Computed values

We ran r²SCAN on N$_6$Nb$_5$ in #65 and found that its magnetic moment is 0.00 μB/atom.
When B$_7$HfHgSc$_3$ in #162 is calculated with r²SCAN, the magnetic moment is 0.00 μB/atom.
When Cs3SbO4 in Pnma is calculated with r²SCAN, the magnetic moment is 0.00 μB/atom.
When Ba$_4$CaO$_8$Te in #65 is calculated with r2SCAN+rVV10, the magnetic moment is 0.00 μB/atom.
When Ba$_2$Ca$_2$Ni$_{13}$ in #166 is calculated with r²SCAN (remark: the magnetic order is undecided), the magnetic moment is 0.37 μB/atom.
We ran r²SCAN on AgHLu$_2$O$_4$ in #11 and found that its magnetic moment is 0.00 μB/atom.
When iridium disulfide in #62 is calculated with r2SCAN+rVV10, the magnetic moment is 0.00 μB/atom.
We ran r2SCAN+rVV10 on F$_{12}$HgLi$_2$Sn$_2$ in #148 and found that its magnetic moment is 0.00 μB/atom.
We ran r2SCAN+rVV10 on BeZr4Ta2Br12 in P-1 and found that its magnetic moment is 0.00 μB/atom.
We ran r²SCAN on LaNbO$_8$Th$_2$ in #121 and found that its magnetic moment is 0.00 μB/atom.
We ran HSE on CuO$_3$Ta in #12 and found that its magnetic moment is 0.00 μB/atom.
We ran r2SCAN+rVV10 on CsLi$_2$Sb in #166 and found that its magnetic moment is 0.00 μB/atom.
When Fe$_2$MnSn in #63 is calculated with r²SCAN, the magnetic moment is 2.16 μB/atom. Experiment gives Fe2MnSn (P63/mmc) a saturation moment per atom of 1.468 μB (polycrystal, 10 K).
When Cu$_6$Li$_8$Te$_7$ in #146 is calculated with r2SCAN+rVV10, the magnetic moment is 0.00 μB/atom.
We ran r²SCAN on Ba$_2$Cu$_4$NiSr$_3$ in #63 and found that its magnetic moment is 0.00 μB/atom.
When S$_3$SiSn in #1 is calculated with r2SCAN+rVV10, the magnetic moment is 0.00 μB/atom.
When Se3SiTb in R-3, No. 148 is calculated with r²SCAN (remark: 4f moments left out), the magnetic moment is 0.00 μB/atom.
When AsSSc in #62 is calculated with r2SCANh, the magnetic moment is 0.00 μB/atom.
When ordered Hf$_{0.2}$Ti$_{0.8}$O$_2$ in #136 is calculated with r²SCAN, the magnetic moment is 0.00 μB/atom.
When SbBr3 in R-3 is calculated with r2SCAN+rVV10, the magnetic moment is 0.00 μB/atom.
When Ba$_2$O$_6$PbTi in #166 is calculated with r²SCAN, the magnetic moment is 0.00 μB/atom.
When Rb$_2$Te$_3$ in #71 is calculated with r2SCAN+rVV10, the magnetic moment is 0.00 μB/atom.
When GeHf$_2$SeSi$_2$Zn in #129 is calculated with r²SCAN, the magnetic moment is 0.00 μB/atom.
When I$_4$In$_4$MgSn$_2$Te$_5$ in #156 is calculated with r2SCAN+rVV10, the magnetic moment is 0.00 μB/atom.